Computed values

## BaMnCO3F2 [P63/m, hexagonal], spins ferromagnetic
mTASK results
largest local magnetic moment (spin contribution): 4.685 Bohr magnetons

## MnCr2O8 [P-3], spins up-up-down
TASK results
largest local magnetic moment (spin contribution): 2.962 Bohr magnetons

## BaFeS2O8 [P-3m1], -0.75% uniaxial strain along [0001]
DFT-PBEsol results
largest local magnetic moment (spin contribution): 3.491 Bohr magnetons
strain-induced change in total energy: 0.146 meV/atom
stress along the uniaxial loading direction (positive for tension): -0.438 GPa

## K2MnI6 [Fm-3m, cubic]
vdW-DF2 results
largest local magnetic moment (spin contribution): 3.341 Bohr magnetons

## NiTaF6 [P4/mmm, tetragonal], P4/mmm order with 33% unlike pairs
DFT-HSE06 results
largest local magnetic moment (spin contribution): 1.821 Bohr magnetons

## MnVSe3 [P21/m]
DFT-r2SCAN results
largest local magnetic moment (spin contribution): 3.800 Bohr magnetons

## FePd4 [I4/m, tetragonal], spins 120° spiral
DFT (LDA) results
largest local magnetic moment (spin contribution): 3.212 Bohr magnetons
total energy with respect to the ferromagnetically initialised state: 58.21 meV per Fe atom

## Co3Al2Se6 [R3, rhombohedral], spins up-up-down
DFT-HSE06 results
largest local magnetic moment (spin contribution): 2.412 Bohr magnetons

## ZnCoTe2 [P-4m2]
rVV10 results
largest local magnetic moment (spin contribution): 1.755 Bohr magnetons

## CrSn2TaO8 [Immm, orthorhombic]
DFT-r2SCAN results
largest local magnetic moment (spin contribution): 2.559 Bohr magnetons

## U2O2Cl5 [Cmmm, orthorhombic]
DFT-r2SCAN results
largest local magnetic moment (spin contribution): 1.231 Bohr magnetons

## CrZn [P4/nmm, tetragonal], spins up-up-down-down
DFT-PBEsol results
largest local magnetic moment (spin contribution): 0.000 Bohr magnetons
ΔE relative to the FM-initialised state: 0.000 meV per Cr atom
average DOS within approximately ±0.4 eV of the Fermi level: 0.691 states/eV per atom

## monoclinic NiWO4, spins up-down-up-down
DFT-PBEsol results
largest local magnetic moment (spin contribution): 1.451 Bohr magnetons
energy relative to the FM-initialized state: -17.45 meV per Ni atom
experimental value: NiWO4 (P2/c): ordered moment 2.25 μB (single crystal, for Ni, single-crystal neutron diffraction)

## PbCoF4 [C2/m, monoclinic]
PBEsol+SOC results
largest local magnetic moment (spin contribution): 2.663 Bohr magnetons
maximum on-site orbital magnetic moment (absolute value): 0.248 Bohr magnetons

## NaCuFeTeSe [P3m1, trigonal]
DFT-HSE06 results
largest local magnetic moment (spin contribution): 3.373 Bohr magnetons

## Sc3CoIn2 [P4/mmm, tetragonal], at 5 GPa
DFT-r2SCAN results
remark: doubtful
largest local magnetic moment (spin contribution): 1.344 Bohr magnetons

## Cr2Br7Cl [Cm, monoclinic], on the lattice of Mo2Br7Cl
r2SCAN+rVV10 results
largest local magnetic moment (spin contribution): 2.807 Bohr magnetons

## InCrGaF6 [C2, monoclinic]
LDA+U results
largest local magnetic moment (spin contribution): 3.760 Bohr magnetons

## FePd [Pm-3m, cubic]
vdW-DF-cx results
remark: not the ground state
largest local magnetic moment (spin contribution): 3.019 Bohr magnetons
experimental value: FePd (P4/mmm): ordered moment 2.9 μB (for Fe, neutron diffraction)

## Rb2VF4 [I4/mmm, tetragonal], spins up-up-down
HLE17 results
largest local magnetic moment (spin contribution): 2.787 Bohr magnetons

## Mn2NiO8 [P-3, trigonal], spins up-up-down
DFT (LDA) results
remark: doubtful: the cell may not be fully relaxed
largest local magnetic moment (spin contribution): 1.006 Bohr magnetons

## Mn2Pb3Se3Te2 [R-3m, rhombohedral]
DFT-r2SCAN results
largest local magnetic moment (spin contribution): 4.508 Bohr magnetons

## Cs2CrClBr5 [I4mm, tetragonal], spins alternating (101) planes
HSEsol results
largest local magnetic moment (spin contribution): 2.995 Bohr magnetons

## Cr2S3 [R-3c]
DFT-PBEsol results
largest local magnetic moment (spin contribution): 2.188 Bohr magnetons
experimental value: Cr2S3 (hexagonal): ordered moment 2.1 μB (for Cr, neutron diffraction)